| Compound | Symmetry | Case | Theory | Remark | Result | observed |
|---|---|---|---|---|---|---|
| Ba2IrCu | R3m | at 2 GPa | optB88-vdW | - | calculated bandgap 0.00 eV | - |
| Sc3Al3N2O6 | C2/m | - | r²SCAN | - | electron effective mass m* 0.87 mₑ | - |
| CuAgBr2 | P-4m2 | - | LDA | doubtful: the cell and its end members may not have kept one structure | mixing energy relative to CuBr and AgBr in the F-43m structure 5.773 meV/atom | - |
| Si5Sn | I-4m2 | - | GFN1-xTB (tight binding) | - | softest optical mode frequency at q = 0 (negative if unstable) 67.57 cm-1 | - |
| C15 ZrCo2 | Fd-3m | -0.8% uniaxial strain along [001] | GGA-PBEsol | - | ρ(300 K) 41.8 μΩ-cm | - |
| MgCd2Te3 | Cc | - | PET-OMat-S (machine-learned potential) | - | V/N 35.7 Å³/atom | - |
| AgBTe2 | I-42d | - | HSE06 | - | calculated bandgap 1.90 eV | - |
| LuScTi4Co6 | I4/mmm | at 2.5 GPa | r²SCAN | - | DOS near E_F (about ±0.4 eV) 0.439 states/eV per atom; spin polarization near E_F 63.11 %; largest local magnetic moment (spin contribution) 1.294 μ_B | - |
| Cs2MgPbSe4 | I-42m | - | PET-OMAD-S (machine-learned potential) | - | V/N 32.4 Å³/atom | - |
| SrCd2N2 | P-3m1 | with the lattice vectors of SrCa2N2 | TPSSh | doubtful: the k-mesh, or the interpolation on it, may be too coarse | calculated smallest valence-to-conduction band gap at the same k-point 0.230 eV | - |
| BaSeWO6 | P3 | - | GGA-PBEsol | without LO-TO splitting | highest-frequency Γ mode without LO–TO splitting 919 cm-1 | - |
| RuIr7 | Fm-3m | - | GGA-PBEsol | doubtful | DOS near E_F (about ±0.2 eV) 0.953 states/eV per atom | - |
| CoPt3 | I4/mmm | - | GGA-PBEsol | - | V/N 14.1 Å³/atom | CoPt3 (Pm-3m): volume 14.06 Å³/atom (diffraction) |
| In4P3Bi | Amm2 | with the lattice vectors of In4As3Bi | GGA-PBEsol | without LO-TO splitting | highest-frequency Γ mode without LO–TO splitting 272 cm-1 | - |
| Au3TaSSe3 | R3m | - | r²SCAN | without LO-TO splitting | highest-frequency Γ mode without LO–TO splitting 365 cm-1 | - |
| Na2YInO4 | P2/m | - | r2SCAN+D3(BJ) | - | ΔE_f -2.49 eV per atom | - |